* FeNiB2 (Pmn21): PBE average volume per atom 7.9 A^3/atom
* TaNbGa6 (Cmme), SL with (m, n) = (2, 2): PET-OMat-S (machine-learned potential) average volume per atom 16.1 A^3/atom
* InGaN2 (Cm): PBE+D3 average volume per atom 13.8 A^3/atom
* ZrCrCN (P3m1): MACE-MPA-0 (machine-learned potential) average volume per atom 10.6 A^3/atom
* ZnCdSeTe (P-4m2), 2 + 2 superlattice: PBE+D3(BJ) average volume per atom 28.6 A^3/atom
* V2SSeTe2 (P3m1): PBE+D3(BJ) average volume per atom 20.8 A^3/atom
* Pt2NiPdGe4 (Pm), 2 + 2 superlattice: PBE average volume per atom 16.0 A^3/atom
* InGaAl2P4 (P-4m2), SL with (m, n) = (2, 2): GFN1-xTB (tight binding) average volume per atom 22.7 A^3/atom
* W6ReMo (P-4m2), 1 + 1 superlattice: PBE average volume per atom 16.2 A^3/atom
* Al6SnAu (P4/mmm), 1 + 1 superlattice: PBEsol average volume per atom 17.6 A^3/atom
* PdNiSiGe (P21), 2 + 2 superlattice: LDA average volume per atom 13.7 A^3/atom
* HfZrSn2S6Se2 (P3m1), SL with (m, n) = (1, 1): PBE+D3(BJ) average volume per atom 23.0 A^3/atom
* Na2BiSbS3Te (Cm), SL with (m, n) = (3, 3): LDA average volume per atom 24.3 A^3/atom
* CsCl-type LiAg: SevenNet-0 (machine-learned potential) average volume per atom 16.1 A^3/atom [expt.: volume = 15.90 Å³/atom (diffraction)]
* Cd2Sn2SSe2Te (Pmm2), SL with (m, n) = (2, 2): PBEsol average volume per atom 24.9 A^3/atom
* Mg2TeSe (P4/mmm), SL with (m, n) = (1, 1): SevenNet-l3i5 (machine-learned potential) average volume per atom 23.8 A^3/atom